compound	space group	case	method	volume [Å³ per atom]	measured
CS14	R-3m, No. 166	under 3 GPa pressure	r2SCAN+D3(BJ)-ATM	21.9	CS14 (R-3m) at ambient pressure: volume = 25.30 Å³/atom (diffraction)
Gd6TaO12	R-3, No. 148	-	DFT-PBEsol	13.8	-
TiMo3Ge8	Pm, No. 6	-	DFT-PBEsol	15.7	-
Sr2Os4GeP3	Amm2, No. 38	-	CHGNet 0.3.0 (machine-learned potential)	19.4	-
ZnHg2S2Se	C2, No. 5	-	DFT (LDA)	21.0	-
Cd2Al	Immm, No. 71	-	OFR2	20.0	-
Al4B3As7	R3m, No. 160	-	DFT (r2SCAN)	19.0	-
Sc2GeTe	P-3m1	-	DFT-PBEsol	22.7	-
D019 MoIr3	-	-	DFT (r2SCAN)	14.5	volume = 14.29 Å³/atom (diffraction)
RuAl2	Cmcm, No. 63	-	DFT (r2SCAN)	13.7	-
CsScMnBr6	P312, No. 149	-	DFT (r2SCAN)	38.0	-
C2CuN2Se2	C2/m	at 0.5 GPa	r2SCAN+D3(BJ)	17.3	-
Sc2Se2Te	Immm	-0.5% biaxial strain in the (001) plane	DFT-PBEsol	25.6	-
Ge2Bi2S5	Cm	-	MACE-MPA-0 (machine-learned potential)	26.0	-
Pb4SnSe3Te2	I4mm, No. 107	-	GFN1-xTB (tight binding)	26.9	-
Al2Ga2BP5	R3m, No. 160	R3m chemical order, 0% hetero-pairs	DFT (r2SCAN)	18.7	-